Simulation summary

compound	symmetry	system	theory	remark	calculated bandgap energy [eV]	expt.
trigonal SnGeSi	P-3m1	[11-20]–[1-100] shear strain: +5.4%	r²SCAN+SOC	-	0.00	-
NbCo2	Fd-3m	-	PBEsol+DMFT	-	0.00	band gap 0 eV (MgCu2 type, a metal, no gap)
hexagonal LaN	P63/mmc	-	hybrid DFT (HSE06)	-	1.29	-
tetragonal AgCuCdSiSe4	I-4	+3.6% [110] uniaxial strain, lateral dimensions fixed	DFT (PBEsol)	doubtful: the gap is so narrow that the bands may be crossed or inverted	0.07	-
rhombohedral CdNS3	R-3	-	HISS	-	0.00	-
cubic Zn4SnSiO8	F-43m	-	hybrid DFT (HSE06)	-	3.24	-
rhombohedral Pb4SnSTe4	R3m	-	hybrid DFT (HSE06)	-	0.68	-
PtAlO4	Cmmm	-	WC	-	0.00	-
LaRuCuB2	I-4m2	-	mBEEF	-	0.00	-
Au2In	Fd-3m	-	hybrid DFT (HSE06)	-	0.00	-
orthorhombic NbV2Si	Ama2	-	DFT (r2SCAN)	-	0.00	-
orthorhombic Ga2AlN2P	Imm2	(001) biaxial strain, ε = +0.8%	hybrid DFT (HSE06)	-	1.15	-
GeMo2SiSb2	P-4m2	-	hybrid DFT (HSE06)	-	0.00	-
orthorhombic Hf4Nb4AlIn	Cmmm	-	DFT (PBEsol)	-	0.00	-
Sc2InAlC	P4/mmm	-	WC	-	0.00	-
orthorhombic TeO2	Fdd2	+2% [010] uniaxial strain, lateral dimensions fixed	HSEsol	-	4.28	unstrained TeO2 (amorphous): optical gap 3.44 eV
orthorhombic SnHfSi2O8	Cmmm	-	DFT (PBEsol)	-	2.77	-
monoclinic K2Li4LaAcAs4	C2/m	(001) biaxial strain, ε = -0.5%	DFT (PBEsol)	-	0.97	-
tetragonal NaCuC2	P4/mmm	-	DFT (LDA)	-	0.65	-
rhombohedral Pb3CdSnS5	R3m	[0001] axis strained uniaxially by -1%	hybrid DFT (HSE06)	-	0.74	-
monoclinic SbTeCl	C2/m	-	evGW0@PBEsol	-	0.92	-
monoclinic GeSi5	P2/m	-	DFT (r2SCAN)	-	0.71	-
tetragonal Cu2CdSnTe4	I-42m	-	hybrid DFT (HSE06)	-	0.74	-
tetragonal Ir3Ga2Al	P4/mmm	+1.5% biaxial strain in (001), no Poisson relaxation	DFT (PBEsol)	-	0.00	-
tetragonal MoRu2Ni	P4/mmm	-	r²SCAN+rVV10	-	0.00	-
BaHfN2	I-42d	-	SOGGA	-	2.15	BaHfN2 (P4/nmm): band gap 2.17 eV (polycrystal, optical absorption edge)
pyrochlore Lu2V2O7	Fd-3m	at 9 GPa	hybrid DFT (HSE06)	doubtful	2.05	-
rhombohedral SiP	R3m	-	HSE12s	-	0.76	SiP (Cmc21): band gap 1.71 eV
tetragonal Ta2W2Ru	I4/mmm	-	hybrid DFT (HSE06)	-	0.00	-
monoclinic Ru2PtCuAl2	C2	-	r²SCAN+rVV10	-	0.00	-
rhombohedral BaSnTe2	R-3m	-	DFT (r2SCAN)	-	1.57	-
InGaAl4P2Sb4	Cm	-	hybrid DFT (HSE06)	-	1.37	-